DFT results

We ran LDA on the (11-20) surface of SnGe2 in P-3m1 (8.6 Å film, hydrogen-capped) and found that its electron affinity is 3.67 eV. When a 2D form of ordered Mg0.5Cd0.5I2 in C2/m (1-layer-thick film) is calculated with PBE+D3(BJ), the electron affinity is 3.96 eV. When the V_{Zn}[0] defect (next to 2 S and 2 Te) in Cd2Zn2S3Te in Pmm2 (32-atom supercell, referenced to the pure elements) is calculated with SevenNet-l3i5 (machine-learned potential), the formation energy is 1.82 eV. We ran PBEsol on KRbSn2O3 in R-3m (remark: doubtful) and found that its mean electronic relative permittivity is 5.271 and its long-wavelength refractive index (mean over directions) is 2.296. When P substituting for As in a sheet of WAsBr (under +2% of biaxial strain in its plane, 1 in 12) is calculated with HSE06 (remark: doubtful), the electron affinity is 4.85 eV. When the Cu_{Zn} defect in Mg2CdZnO4 in P4mm (1 of 4 replaced) is calculated with PBE, the net spin moment of the cell is 1 μB and the largest spin moment on one atom is 0.530 μB. When HfZrTaS6 in Cm is calculated with optB88-vdW (remark: doubtful: it includes the strain energy of another functional's geometry), the formation energy is -1.60 eV per atom. When the (10-10) surface of BaCu in P63/mmc (11.7 Å film) is calculated with PBE, the surface energy is 0.56 J/m². When B2 FeCo in Pm-3m is calculated with PET-OMat-S (machine-learned potential), the volume is 11.5 Å³ per atom. In the lab, it shows a volume of 11.66 Å³/atom (diffraction). We ran PBEsol+D3(BJ) on a (110)-oriented surface of antifluorite Be2B (9.7 Å thick film) and found that its work function is 4.86 eV. When the (010) surface of GeSn2N4 in P21/m (8.3 Å film) is calculated with HSE06, the ionization energy is 6.28 eV. We ran PBEsol on the V_{S}[0] defect (next to 4 Zn) in CdHgZn2S4 in P3m1 (32-atom supercell, referenced to the pure elements) and found that its formation energy is 3.63 eV. We ran LDA on the V_{S}[0] defect (site 4 of 6) in WMo3S6Se2 in P3m1 (36 atoms per supercell) (remark: doubtful) and found that its net spin moment of the cell is 0.110 μB and its largest spin moment on one atom is 0.032 μB. When the (110) surface of B2 RuAl in Pm-3m (4.2 Å film) is calculated with PBEsol, the work function is 4.79 eV. When WMoSeTe3 in Pm is calculated with rev-vdW-DF2, the lattice constant a is 6.016 Å, the lattice constant b is 3.477 Å, the lattice constant c is 13.94 Å, the density is 8.443 g/cm³, the mean distance to the nearest neighbour is 2.640 Å and the β of the conventional cell is 90.00 °. We ran PBEsol on a (110)-oriented surface of SrZn2N2 in P2/m (5.1 Å thick film) and found that its mean distance to the nearest neighbour is 2.033 Å, its distance between the film's outermost nuclei is 2.983 Å and its shortest distance between two atoms is 1.860 Å. When a (11-20)-oriented surface of ordered Ga0.8Al0.2Sb in R3m (8.7 Å thick film) is calculated with PW91, the electron affinity is 4.03 eV. We ran LDA on In2Ga2Te2SeS in Cm (remark: doubtful: it includes the strain energy of another functional's geometry) and found that its energy of mixing from In4Te2SeS and Ga4Te2SeS in the Cm structure is 5.496 meV/atom. We ran PET-MAD-S 1.6+D3(BJ) (machine-learned potential) on Sc5AlN6 in C2/m and found that its formation energy is -2.14 eV per atom. We ran MS2 on the V_{Mo}[0] defect in 2H-MoTe2 in P63/mmc (24-atom cell, Te-rich growth conditions) (remark: doubtful: it includes the strain energy of another functional's geometry) and found that its formation energy is 2.38 eV. We ran PBEsol on CoPtSi4 in P4/mmm and found that its volume is 14.2 Å³ per atom. When the F_{O} defect in SiGeN2O in P21 (x_F = 16.7%) is calculated with PBEsol, the calculated widest gap near the Fermi level is 1.841 eV and the calculated gap between filled and empty levels is 0.509 eV. We ran r2SCAN+rVV10 on a (11-20)-oriented surface of Hg4CdSeTe4 in R3m (9.1 Å thick film) and found that its ionization energy is 5.23 eV. We ran PBEsol on Pb6S3Se2Te in C2/m (remark: without LO-TO splitting) and found that its highest zone-center phonon is 193 cm⁻¹. When the (11-20) surface of TiMoN2 in P-6m2 (5.2 Å film) is calculated with PBEsol, the density of states within about 0.2 eV of the Fermi level is 0.677 states/eV per atom. We ran PBEsol on the V_{Ge}[0] defect in GeSi2O6 in C2 (36 atoms per supercell) and found that its net spin moment of the cell is 4 μB. We ran PBE+D3 on zinc-blende CdSe in F-43m and found that its volume is 28.4 Å³ per atom. As measured, CdSe (P63mc) has a volume of 28.05 Å³/atom (diffraction). When Sc5InN6 in C2/m is calculated with PBEsol, the lattice constant a is 10.54 Å, the lattice constant b is 3.192 Å and the lattice constant c is 9.018 Å. When a (001)-oriented surface of MoSi2-type Au2Al (13.1 Å thick film) is calculated with PBEsol, the surface energy is 1.48 J/m². We ran PBEsol on a 2D form of Sc4COCl4 and found that its density of states within about 0.4 eV of the Fermi level is 0.268 states/eV per atom. When a (11-20)-oriented surface of MgCd2PAs in P3m1 (6.3 Å thick film) is calculated with revPBE, the electron affinity is 4.61 eV. We ran r2SCAN+D3(BJ)-ATM on a (100)-oriented surface of Ti3MoSi2C6 in C2 (4.8 Å thick film) and found that its work function is 4.24 eV.